DFT results

DFT-PBEsol gives ZnP [P-1] an atomic volume of 17.6 Å^3/atom.
r²SCAN+rVV10 gives anti-NiAs-type niobium nitride an atomic volume of 10.6 Å^3/atom. In the lab, NbN (P63/mmc) shows a volume of 10.55 Å³/atom (diffraction).